Crystal, Symmetry, Case, measured, Theory, Volume [Å³ per atom]
AsCu3S4, I-42m, -, AsCu3S4 (Pmn21): volume = 18.27 Å³/atom (diffraction), DFT (PBEsol), 17.8
MnTiV2, Fm-3m, -, -, DFT-LDA, 12.3
GePbC, I41md, -, -, HSE12, 20.4
ZrMo2C2, Immm, -, -, HSE06 hybrid DFT, 13.2
Lu3OTi, Pm-3m, -, -, SevenNet-0 (machine-learned potential), 20.0
AlOZr3, Cmcm, (001)-plane biaxial strain: +1%, -, SevenNet-l3i5 (machine-learned potential), 18.1
CdHfMgZn, Amm2, -, -, PET-OMAD-S (machine-learned potential), 18.8
Nb4W2RuCu, R-3m, -, -, SevenNet-0 (machine-learned potential), 16.5